Simulation summary

We ran GGA-PBEsol on orthorhombic BaPdSn₂ (space group Pnma) and found that its ΔH_f is -0.6 eV/atom.
When trigonal Nb₂SSeTe₂ (space group P3m1) (P3m1-type order, 20% pairs of dissimilar atoms) is calculated with r²SCAN (remark: doubtful: it includes the strain energy of another functional's geometry), the ΔH_f is -0.8 eV/atom.
When full-Heusler FeCo₂Ge is calculated with r²SCAN, the ΔH_f is -0.2 eV/atom. As measured, FeCo2Ge (Fm-3m) has a formation enthalpy of -46.39 kJ/mol (powder, 298 K, high-temperature direct synthesis calorimetry).
When Sc2MnAlO6 (space group R3) is calculated with r²SCAN, the ΔH_f is -3.2 eV/atom.
When tetragonal MgGeS₂ (space group P4/mmm) is calculated with vdW-DF-cx, the ΔH_f is -1.0 eV/atom.
We ran GGA-PBEsol on TiPtNiHg (space group I-4m2) and found that its ΔH_f is -0.4 eV/atom.
When hexagonal Nb₃AlN₂ (space group P6₃/mmc) is calculated with MS0 (remark: doubtful: it includes the strain energy of another functional's geometry), the ΔH_f is -0.8 eV/atom.
When tetragonal Rb₄HfTe₄ (space group I-42m) is calculated with SevenNet-0+D3(BJ) (machine-learned potential), the ΔH_f is -0.9 eV/atom.
We ran HSE06 on RbLiWO4 (space group P63) and found that its ΔH_f is -2.3 eV/atom.
When Ti2Co2SiGe (space group Pm) (Pm order with 42% unlike pairs) is calculated with PET-OMat-S (machine-learned potential), the ΔH_f is -0.7 eV/atom.
We ran GGA-PBEsol on tetragonal Hf₈Ni (space group I4/mmm) and found that its ΔH_f is 0.1 eV/atom.
When Ta4NbW5 (space group P4/mmm) is calculated with WC (remark: doubtful: it includes the strain energy of another functional's geometry), the ΔH_f is -0.1 eV/atom.